| formula | space group | system | theory | result | experimental value |
|---|---|---|---|---|---|
| Pt2Ga3 | P-3m1 | on the lattice of Ni2Ga3 | SCAN | density of states N(E) averaged over approximately EF ± 0.2 eV 0.139 states/eV per atom | - |
| BaAg2As2 | I4/mmm, tetragonal | with the lattice vectors of BaPd2As2 | GGA-PBE | density of states N(E) averaged over approximately EF ± 0.2 eV 0.354 states/eV per atom | - |
| MgCNi3 | Pm-3m, cubic | - | AM05 | density of states N(E) averaged over approximately EF ± 0.2 eV 0.865 states/eV per atom | - |
| B3N2Sb | I-4m2, tetragonal | - | GGA-PBEsol | density of states N(E) averaged over approximately EF ± 0.2 eV 0.208 states/eV per atom | - |
| Ba2N (dibarium nitride) | R-3m, rhombohedral | +4.5% [11-20]/[0001] shear strain | GGA-PBEsol | density of states N(E) averaged over approximately EF ± 0.2 eV 0.670 states/eV per atom; Fermi velocity averaged over the Fermi surface 2.770 10⁵ m/s; intraband plasma frequency ωp (isotropic average) 2.233 eV; product of resistivity and electron mean free path, averaged over directions 28.89 10⁻¹⁶ Ω m²; E(ε) − E(0) 0.113 meV/atom; σ_shear 0.026 GPa | - |
| Y2C (diyttrium carbide) | R-3m, rhombohedral | -3% (0001) biaxial strain, out-of-plane dimension fixed | GGA-PBEsol | density of states N(E) averaged over approximately EF ± 0.2 eV 0.840 states/eV per atom; Fermi velocity averaged over the Fermi surface 2.481 10⁵ m/s; intraband plasma frequency ωp (isotropic average) 2.902 eV; intraband plasma energy for polarisation parallel to the basal plane 3.224 eV; Drude ħω_p (c-axis component) 2.117 eV; product of resistivity and electron mean free path, averaged over directions 16.65 10⁻¹⁶ Ω m² | - |
| D022 NbGa3 | - | - | GGA-PBE | density of states N(E) averaged over approximately EF ± 0.2 eV 0.165 states/eV per atom; Fermi velocity averaged over the Fermi surface 3.373 10⁵ m/s | - |
| face-centered cubic aluminum | - | at 12 GPa | GGA-PBE | density of states N(E) averaged over approximately EF ± 0.2 eV 0.359 states/eV per atom; Fermi velocity averaged over the Fermi surface 14.65 10⁵ m/s; intraband plasma frequency ωp (isotropic average) 12.32 eV; product of resistivity and electron mean free path, averaged over directions 5.182 10⁻¹⁶ Ω m² | Al (Fm-3m) at ambient pressure: plasma energy 14.9 eV, product of resistivity and mean free path 7.6 10⁻¹⁶ Ω m² (single crystal, by Fuchs' model, residual resistivity against thickness) |
| delta-Al3Ni2 | - | at 6 GPa | r²SCAN | density of states N(E) averaged over approximately EF ± 0.2 eV 0.229 states/eV per atom; intraband plasma frequency ωp (isotropic average) 5.484 eV; intraband plasma energy for polarisation parallel to the basal plane 5.897 eV; Drude ħω_p (c-axis component) 4.546 eV; product of resistivity and electron mean free path, averaged over directions 13.91 10⁻¹⁶ Ω m²; basal-plane ρλ 11.99 10⁻¹⁶ Ω m² | - |
| SrSi2 (strontium disilicide) | P6/mmm, hexagonal | - | PW91 | density of states N(E) averaged over approximately EF ± 0.2 eV 0.575 states/eV per atom; Fermi velocity averaged over the Fermi surface 6.435 10⁵ m/s | - |
| CaZn2Sb2 | P-3m1, trigonal | at 0.5 GPa | GGA-PBEsol | density of states N(E) averaged over approximately EF ± 0.2 eV 0.047 states/eV per atom | - |
| CaPb3 | Pm-3m | on the lattice of LaPb3 | PBE+D3(BJ) | density of states N(E) averaged over approximately EF ± 0.2 eV 0.379 states/eV per atom | - |
| NiAs-type NiTe | P63/mmc | - | GGA-PBE | density of states N(E) averaged over approximately EF ± 0.2 eV 0.659 states/eV per atom; Fermi velocity averaged over the Fermi surface 4.626 10⁵ m/s | - |
| Na (sodium) | Im-3m, cubic | +3.38% [110]/[001] shear strain | DFT-LDA | density of states N(E) averaged over approximately EF ± 0.2 eV 0.457 states/eV per atom; Fermi velocity averaged over the Fermi surface 10.77 10⁵ m/s; intraband plasma frequency ωp (isotropic average) 6.055 eV; product of resistivity and electron mean free path, averaged over directions 13.93 10⁻¹⁶ Ω m² | unstrained Na (Im-3m): plasma energy 5.91 eV (from optical plasma edge, core polarisation neglected) |
| cubic zirconium carbide | - | - | LDA+SOC | density of states N(E) averaged over approximately EF ± 0.2 eV 0.150 states/eV per atom | - |
| MgSc | Pm-3m, cubic | with the lattice vectors of MgAg | GGA-PBE | density of states N(E) averaged over approximately EF ± 0.2 eV 1.120 states/eV per atom; Fermi velocity averaged over the Fermi surface 3.051 10⁵ m/s | - |
| VTaC2 | P-6m2, hexagonal | - | AM05 | density of states N(E) averaged over approximately EF ± 0.2 eV 0.546 states/eV per atom; Fermi velocity averaged over the Fermi surface 4.641 10⁵ m/s | - |
| AlB2-type VB2 | P6/mmm | - | r²SCAN | density of states N(E) averaged over approximately EF ± 0.2 eV 0.380 states/eV per atom; Fermi velocity averaged over the Fermi surface 5.106 10⁵ m/s; intraband plasma frequency ωp (isotropic average) 6.151 eV; intraband plasma energy for polarisation parallel to the basal plane 5.787 eV; Drude ħω_p (c-axis component) 6.820 eV; product of resistivity and electron mean free path, averaged over directions 7.235 10⁻¹⁶ Ω m² | - |
| AgCuAl | F-43m, cubic | - | revPBE | density of states N(E) averaged over approximately EF ± 0.2 eV 0.398 states/eV per atom; Fermi velocity averaged over the Fermi surface 11.12 10⁵ m/s | - |
| IrCuAl2 | P4/mmm, tetragonal | - | GGA-PBEsol | density of states N(E) averaged over approximately EF ± 0.2 eV 0.266 states/eV per atom; Fermi velocity averaged over the Fermi surface 7.206 10⁵ m/s; VRH shear modulus G 82.38 GPa; VRH Young's modulus 214.6 GPa; elastic constant C11 266.9 GPa; elastic constant C12 134.4 GPa | - |
| RuMo | R-3m | - | GGA-PBE | density of states N(E) averaged over approximately EF ± 0.2 eV 1.044 states/eV per atom; Fermi velocity averaged over the Fermi surface 5.465 10⁵ m/s | - |
| TaNb2CN2 | P3m1, trigonal | - | GGA-PBEsol | density of states N(E) averaged over approximately EF ± 0.2 eV 0.397 states/eV per atom; VRH shear modulus G 208.1 GPa; VRH Young's modulus 514.9 GPa; elastic constant C11 587.2 GPa; elastic constant C12 207.2 GPa; elastic constant C13 134.6 GPa | - |
| AgAl | P-6m2, hexagonal | - | GGA-PBE | density of states N(E) averaged over approximately EF ± 0.2 eV 0.258 states/eV per atom; Fermi velocity averaged over the Fermi surface 9.910 10⁵ m/s | - |
| TaMo2N3 | P-62m, hexagonal | - | GGA-PBEsol | density of states N(E) averaged over approximately EF ± 0.2 eV 0.527 states/eV per atom; VRH shear modulus G 193.9 GPa; VRH Young's modulus 495.2 GPa; elastic constant C11 658.1 GPa; elastic constant C12 190.1 GPa; elastic constant C13 214.0 GPa | - |
| ScAuAl | P63mc, hexagonal | - | revPBE | density of states N(E) averaged over approximately EF ± 0.2 eV 0.577 states/eV per atom | - |
| L12 ScPt3 | Pm-3m, cubic | uniaxial strain ∥ [001]: +3% | RPBE | density of states N(E) averaged over approximately EF ± 0.2 eV 0.679 states/eV per atom; Fermi velocity averaged over the Fermi surface 3.861 10⁵ m/s | - |
| hexagonal tantalum diboride | - | -1% isotropic strain within the (11-20) plane | GGA-PBE | density of states N(E) averaged over approximately EF ± 0.2 eV 0.335 states/eV per atom; Fermi velocity averaged over the Fermi surface 8.713 10⁵ m/s; E(ε) − E(0) 3.544 meV/atom; average in-plane stress (tensile positive) -6.490 GPa | - |
| C15 ZrMo2 | Fd-3m, cubic | at 2.5 GPa | vdW-DF-C09 | density of states N(E) averaged over approximately EF ± 0.2 eV 0.545 states/eV per atom | - |
| LaMg | Pm-3m, cubic | with the lattice vectors of LaZn | rSCAN | density of states N(E) averaged over approximately EF ± 0.2 eV 0.837 states/eV per atom; Fermi velocity averaged over the Fermi surface 4.590 10⁵ m/s | - |
| NbAlN2 | P3m1, trigonal | - | r²SCAN | density of states N(E) averaged over approximately EF ± 0.2 eV 0.442 states/eV per atom; Fermi velocity averaged over the Fermi surface 3.015 10⁵ m/s; intraband plasma frequency ωp (isotropic average) 3.178 eV; intraband plasma energy for polarisation parallel to the basal plane 3.167 eV; Drude ħω_p (c-axis component) 3.199 eV; product of resistivity and electron mean free path, averaged over directions 16.48 10⁻¹⁶ Ω m² | - |
| Mo2AsSb | P-6m2, hexagonal | - | GGA-PBE | density of states N(E) averaged over approximately EF ± 0.2 eV 0.559 states/eV per atom; Fermi velocity averaged over the Fermi surface 4.729 10⁵ m/s | - |
| TaHfC2 | P4/mmm, tetragonal | with the lattice vectors of TaNbC2 | GGA-PBE | density of states N(E) averaged over approximately EF ± 0.2 eV 0.257 states/eV per atom; Fermi velocity averaged over the Fermi surface 8.216 10⁵ m/s | - |